Computed values

compound & space group & case & lab value & method & remark & result \\
\hline
W3MoSe3Te5 & Cm & Ta substituting for W (site 2 of 3), 1 in 6 & - & r²SCAN+rVV10 & - & lattice constant a 28.27 Å; lattice constant b 3.470 Å; lattice constant c 6.009 Å; mean distance from the doped site to its 6 nearest neighbours 2.695 Å; change in volume per atom 0.460 % \\
Ho1 In3 & #221 & - & ordered moment 9 μB (for Ho, ground-state magnetic structure) & PBEsol+SOC & - & density of states within about 0.2 eV of the Fermi level 1.173 states/eV per atom; largest spin moment on one atom 3.389 μB; largest orbital moment on one atom, in size 3.784 μB \\
Hg1 S1 Se2 Zn2 & #44 & P_Se center (next to 2 Hg and 2 Zn), substituted fraction x = 1/10 & - & DFT-HSE06 & - & theoretical widest gap near the Fermi level 1.302 eV; theoretical gap between filled and empty levels 0.000 eV \\
Sc1 Te1 Zr1 & #129 & - & - & DFT-r2SCAN & - & lattice constant a 4.114 Å; lattice constant c 8.074 Å \\
Ni2 Si3 V1 & #160 & neutral Va_Ni center (next to 5 Si and 3 V), pure-element reservoirs, 24-atom supercell & - & MACE-MPA-0 (machine-learned potential) & - & defect formation energy 1.09 eV \\
CaCu2Zn2 & I4/mmm & neutral Zn vacancy, 25-atom cell & - & DFT-r2SCAN & - & density of states within about 0.4 eV of the Fermi level 0.428 states/eV per atom \\
S1 Sb6 Se3 Te5 & #8 & - & - & rVV10 & - & energy of formation -0.18 eV/atom \\
Hg2 S5 Zn3 & #8 & - & - & Stillinger-Weber (force field) & - & volume 21.8 Å³/atom \\
Co1 Cr1(001) surface & #51 & 17.2 Å slab & - & DFT-PBEsol & - & work function 4.35 eV \\
C3 Hf2 Ta2(001) surface & #12 & 10.6 Å slab & - & DFT-HSE06 & doubtful: it includes the strain energy of another functional's geometry & surface energy 2.59 J/m2 \\
Cs2PdTe2 & Immm & - & - & rMS-RPBEl & doubtful: it includes the strain energy of another functional's geometry & energy of formation -0.84 eV/atom \\
InBiTe2 & R-3m & (11-20) surface, 9.0 Å film & - & vdW-DF-cx & - & theoretical band gap 0.26 eV \\